At the DFT-PBE level, Au₂AgSn (space group P6̄m2) shows a crystallographic density D_x of 12.84 g/cm^3, an average nearest-neighbor distance of 2.939 Å, a length of lattice vector a of 3.120 Å, a lattice parameter c of 9.523 Å and a mean distance d_avg of the 12 nearest atoms from the Sn site of 3.100 Å. At the DFT-PBE level, CoAgCu₄ (space group Cm) shows a crystallographic density D_x of 9.060 g/cm^3, an average nearest-neighbor distance of 2.567 Å, a length of lattice vector a of 8.344 Å, a cell length b of 3.684 Å, a lattice parameter c of 5.305 Å and a lattice parameter β (conventional cell) of 108.8 deg. According to DFT-PBE, Pd₃HgC (space group Pm3̄m) has a crystallographic density D_x of 11.95 g/cm^3, an average nearest-neighbor distance of 2.272 Å, a length of lattice vector a of 4.197 Å and a mean distance d_avg of the 2 nearest atoms from the Pd site of 2.098 Å. According to DFT-PBEsol, BiScN₂ (space group C2/m) has a crystallographic density D_x of 8.441 g/cm^3, an average nearest-neighbor distance of 2.261 Å, a length of lattice vector a of 11.16 Å, a cell length b of 3.362 Å, a lattice parameter c of 6.035 Å and a lattice parameter β (conventional cell) of 101.4 deg. At the DFT-PBEsol level, Al3As2Sb (space group P3m1) shows a crystallographic density D_x of 3.906 g/cm^3, an average nearest-neighbor distance of 2.493 Å, a length of lattice vector a of 4.131 Å, a lattice parameter c of 10.14 Å and a mean distance d_avg of the 4 nearest atoms from the As site of 2.494 Å. According to DFT-r2SCAN, Ti₃NbSi₈ (space group Amm2) has a crystallographic density D_x of 4.444 g/cm^3, an average nearest-neighbor distance of 2.492 Å, a length of lattice vector a of 7.165 Å, a cell length b of 3.527 Å, a lattice parameter c of 13.64 Å and a mean distance d_avg of the 10 nearest atoms from the Nb site of 2.698 Å. According to DFT-PBEsol, B2 PdTi (space group Pm-3m) has a crystallographic density D_x of 8.340 g/cm^3, an average nearest-neighbor distance of 2.712 Å, a length of lattice vector a of 3.132 Å and a mean distance d_avg of the 8 nearest atoms from the Pd site of 2.712 Å. Measurements on PdTi (Pm-3m) find a = 3.18 Å (diffraction). At the DFT-PBEsol level, HfTaNb₂Si₈ (space group Imm2) shows a crystallographic density D_x of 7.074 g/cm^3, an average nearest-neighbor distance of 2.520 Å, a length of lattice vector a of 3.561 Å, a cell length b of 7.178 Å, a lattice parameter c of 14.14 Å and a mean distance d_avg of the 10 nearest atoms from the Ta site of 2.715 Å.